As1 Ba2 Co4 P3 [Amm2] by PBE → unit-cell parameter a 5.418 angstrom, lattice parameter b 5.409 angstrom, unit-cell parameter c 12.55 angstrom
elemental bismuth [Fm-3m] by PBEsol → mean atomic volume 30 Å3/atom [measured: Bi (R-3m): volume 34.99 Å³/atom (4 K, diffraction)]
FeBi2Se4, sheet, +1.5% biaxial strain in its plane by PBE → magnetization M 0.1 μB/atom
ordered Mg<sub>0.5</sub>Cd<sub>0.5</sub>S [R3m] by HSE06@PBE → calculated energy band gap 2.8 eV
ordered MoS<sub>1.25</sub>Se<sub>0.75</sub> [Pm], Pm atomic arrangement with 35% mixed pairs by PBE+D3(BJ) → heat of formation -0.9 eV atom⁻¹
Bi8 S9 [R-3m] by r2SCAN+D3(BJ) → calculated density 7.063 g/cm^3, average nearest-neighbor distance ⟨d<sub>NN</sub>⟩ 2.806 angstrom, unit-cell parameter a 4.071 angstrom, unit-cell parameter c 96.33 angstrom, first-shell ⟨d⟩ at the S site 2.857 angstrom
InWAs3 [R-3c] by LDA → electronic DOS in a window of about ±0.2 eV centered on the Fermi energy 0.503 states/eV per atom
Bi2 Ge1 Te4, freestanding sheet by WC → calculated energy band gap 0.9 eV
Al2NP [P-6m2] by r2SCAN (remark: doubtful: it includes the strain energy of another functional's geometry) → heat of formation 0.1 eV atom⁻¹
C1 Co3 Fe3 Ga2 [P4mm] by PBE → magnetization M 0.8 μB/atom
ordered Sn<sub>0.4375</sub>Ge<sub>0.1875</sub>Si<sub>0.375</sub> [Pm], +3% equibiaxial strain in (010) by r2SCAN → mean atomic volume 28 Å3/atom
Ge1 Si5 [P2/m], at 2 GPa by GFN1-xTB (tight binding) → mean atomic volume 22 Å3/atom
Bi1 Sb1 Tl2 [P4/mmm] by PBE+D3(BJ) → mean atomic volume 30 Å3/atom
ordered CdS<sub>0.5</sub>Se<sub>0.5</sub> [P3m1], +3% equibiaxial strain in (11-20) by PBEsol → unit-cell parameter a 4.279 angstrom, unit-cell parameter c 7.090 angstrom, calculated density 5.121 g/cm^3, average nearest-neighbor distance ⟨d<sub>NN</sub>⟩ 2.581 angstrom, smallest first-neighbour distance of sulfur 2.560 angstrom, d<sub>max</sub> from S to its first coordination shell 2.588 angstrom
C1 Cr1 V1 [P2<sub>1</sub>2<sub>1</sub>2] by PBE → largest single-site spin moment (m<sub>max</sub>) 0.000 μ_B
fluorite-type copper dialuminide [Fm-3m] by PET-MAD-S 1.6 (machine-learned potential) (remark: without LO-TO splitting) → ω<sub>max</sub>(Γ) 282 cm^-1
anatase (titanium(IV) oxide), at 6 GPa by SevenNet-0+D3(BJ) (machine-learned potential) → mean atomic volume 11 Å3/atom [measured: TiO2 (I41/amd) at ambient pressure: volume 11.17 Å³/atom (diffraction)]
PbCdS2O6 [Pm] by MACE-MPA-0 (machine-learned potential) → mean atomic volume 15 Å3/atom
Ga1 In1 S3 [R32] by PBEsol → Voigt–Reuss–Hill shear modulus 28.01 GPa, modulus of elasticity (Hill average) 75.84 GPa, elastic modulus C<sub>11</sub> 138.3 GPa, elastic modulus C<sub>12</sub> 79.07 GPa, elastic modulus C<sub>13</sub> 53.98 GPa
ordered W<sub>0.75</sub>Mo<sub>0.25</sub>S<sub>2</sub> [P-6m2] by PBEsol → reciprocal of the direction-averaged inverse hole effective mass 0.639 m₀
MgCdZn4O6 [P2/m], -0.8% biaxial strain in the (001) plane by r2SCAN → mean atomic volume 10 Å3/atom
rammelsbergite (nickel diarsenide) by PET-OMat-S (machine-learned potential) → heat of formation -0.3 eV atom⁻¹
ordered Ba<sub>0.75</sub>Ca<sub>0.25</sub> [P6<sub>3</sub>/mmc] by r2SCAN → calculated energy band gap 0.0 eV
ScCuMn2S4 [P4/mmm] by PBEsol (remark: doubtful: it includes the strain energy of another functional's geometry) → heat of formation -0.6 eV atom⁻¹